Ba2BiSbO6 (R-3): calculated and measured properties

Lattice constant a. Calculations give 6.07 Å with DFT-PBEsol, 6.08 Å with DFT (r2SCAN), 6.066 Å with hybrid DFT (HSE06) and 6.143 Å with DFT-PBE. Experiment gives 6.057 Å (diffraction) and 6.059 Å (diffraction).

Lattice constant c. Calculations give 14.7 Å with hybrid DFT (HSE06), 14.73 Å with DFT (r2SCAN), 14.62 Å with DFT-PBEsol and 14.84 Å with DFT-PBE. Experiment gives 14.781 Å (diffraction) and 14.781 Å (diffraction).

Volume. Calculations give 15.93 Å³/atom with SevenNet-l3i5+D3(BJ) (machine-learned potential), 15.39 Å³/atom with HISS, 15.63 Å³/atom with PET-OMAD-S (machine-learned potential), 15.8 Å³/atom with mBEEF, 15.72 Å³/atom with DFT (r2SCAN), 16.05 Å³/atom with AM05, 15.56 Å³/atom with r2SCAN+rVV10, 16.16 Å³/atom with DFT-PBE, 15.9 Å³/atom with vdW-DF-C09, 15.59 Å³/atom with r2SCANh, 15.62 Å³/atom with hybrid DFT (HSE06), 15.55 Å³/atom with DFT-PBEsol, 15.19 Å³/atom with DFT (LDA) and 16.25 Å³/atom with SevenNet-0 (machine-learned potential). Measurements give 15.66 Å³/atom (diffraction).